First-principles data

1. Sn₂Ge₂Se₇O, freestanding sheet: PW91 (remark: doubtful: it includes the strain energy of another functional's geometry) E_mix (reference: SnGeO₄ and SnGeSe₄ sheets of the same type) 79.39 meV atom⁻¹
2. TiSi in Cmmm, (100) surface, 3.6 Å film: GGA-PBEsol (remark: doubtful: it includes the strain energy of another functional's geometry) specific surface energy 1.74 J/m2
3. BiSbSeTe2 in Cm, (010) surface, 4.2 Å film: GGA-PBEsol valence band maximum below the vacuum level 4.82 eV
4. rhombohedral GeSb₂Se₂Te₂ in #166, substitutional bismuth on the selenium site (Bi_Se), sublattice concentration 1/8: GGA-PBEsol density of states N(E) averaged over approximately EF ± 0.4 eV 0.379 states/eV per atom
5. Si5C2Ge3 in I-4m2, (100) surface, 3.6 Å film: GGA-PBE (remark: doubtful: the gap is so narrow that the bands may be crossed or inverted) theoretical minimum vertical band gap 0.599 eV
6. tetragonal TlGaSe₂ (thallium gallium diselenide) in #140: GGA-PBE atomic volume 27.6 A^3/atom [experiment: volume 26.01 Å³/atom (diffraction)]
7. VMoN2 in P-6m2, Sb substituting for Mo, 1 in 8: GGA-PBEsol energy of substitution 5.68 eV
8. PbSn4Se5 in I4/mmm, (100) surface, 4.3 Å film: GGA-PBE specific surface energy 0.14 J/m2
9. tetragonal lanthanum ruthenium arsenide (LaRu₂As₂) in #139, neutral native ruthenium interstitial (Ruᵢ), 25-atom supercell, referenced to the pure elements: PET-OMat-S (machine-learned potential) ΔEf 2.03 eV
10. lautite (CuAsS), (0 1 0) facet, d_slab = 5.6 Å: LDA (remark: doubtful: it includes the strain energy of another functional's geometry) specific surface energy 0.63 J/m2
11. rhombohedral cesium chromium sulfide (CsCrS₂) in #166: SCAN largest local spin magnetic moment μ_spin 3.047 μB
12. monoclinic AlSe (aluminum monoselenide) in #12, freestanding sheet, 5L: rev-vdW-DF2 directional harmonic mean hole mass ⟨1/mh*⟩⁻¹ 0.818 mₑ
13. monoclinic ordered Mg₀.₅Cd₀.₂₅Zn₀.₂₅Te in #8: PBE0 theoretical largest gap near EF 2.917 eV, theoretical energy gap between occupied and unoccupied states 2.917 eV
14. monoclinic ordered TaBr₂.₅Cl₁.₅ in #8, neutral bromine vacancy (V_Br) (site 2 of 3), simulation box of 30 atoms: r²SCAN+D3(BJ) net magnetic moment of the simulation cell (spin only) 1 μB, largest local spin magnetic moment μ_spin 0.272 μB
15. monoclinic Tl₂Ti₂AsPSe₁₀ in #8: GGA-PBEsol (remark: doubtful) electron effective mass 0.99 mₑ
16. tetragonal AgO (silver(II) oxide) in #131, (1 0 1) facet, d_slab = 5.6 Å: GGA-PBEsol electron work function 5.69 eV